First-principles data

crystal & space group & case & method & remark & result & measured \\
\hline
Cs2CdS2 & Ibam & - & r²SCAN & without LO-TO splitting & highest optical phonon frequency at Γ 269 cm^-1 & - \\
Ti$_{2}$Cr & Cmcm & +2.4% uniaxial strain along [010] & PET-MAD-S 1.6 (machine-learned potential) & without LO-TO splitting & highest optical phonon frequency at Γ 266 cm^-1 & - \\
P & Amm2 & -1% biaxial strain in the (001) plane & HSE06+D3(BJ) & - & calculated bandgap 1.5 eV & unstrained P (black phosphorus (orthorhombic, layered), Cmce): band gap 0.28 eV (12 K, FTIR reflectivity) \\
Y2CuAgC & P4/mmm & - & optB88-vdW & - & mean atomic volume 19 Å^3/atom & - \\
KLa$_{2}$NbO$_{6}$ & C2/m & +1% biaxial strain in the (001) plane & PET-MAD-S 1.6 (machine-learned potential) & - & mean atomic volume 16 Å^3/atom & - \\
GaAl3P2Sb2 & P-4m2 & +2% uniaxial strain along [001], other dimensions held & r²SCAN+D4+SOC & - & energy relative to the unstrained structure 3.102 meV per atom; uniaxial stress (tension positive) 2.042 GPa & - \\
AuInSn & P4$_{2}$/mmc & - & HISS & - & calculated bandgap 0.0 eV & - \\
La4S2TeSeH4 & C2/m & -0.75% biaxial strain in the (010) plane & PBEsol & - & energy relative to the unstrained structure 1.064 meV per atom; mean in-plane stress σ$_{∥}$ (positive = tensile) -1.220 GPa & - \\
SnSi3 & P3m1 & - & GFN1-xTB (tight binding) & - & minimum optical phonon frequency ω$_{min}$ at the Γ point (imaginary modes negative) 30.20 cm^-1 & - \\
BeZn2Te3 & Imm2 & - & HISS+SOC & - & calculated minimum direct band gap 2.931 eV & - \\
ZrNb3C4 & I4/mmm & - & SevenNet-l3i5 (machine-learned potential) & - & Hill shear modulus 161.7 GPa; VRH-averaged elastic modulus E 404.7 GPa; elastic modulus C$_{11}$ 581.1 GPa; elastic modulus C$_{12}$ 120.0 GPa; elastic modulus C$_{13}$ 111.3 GPa; elastic modulus C$_{33}$ 592.9 GPa & - \\
Ru$_{4}$Cu$_{3}$NiP$_{4}$ & P-43m & - & LDA & doubtful: it includes the strain energy of another functional's geometry & formation energy per atom -0.4 eV/atom & - \\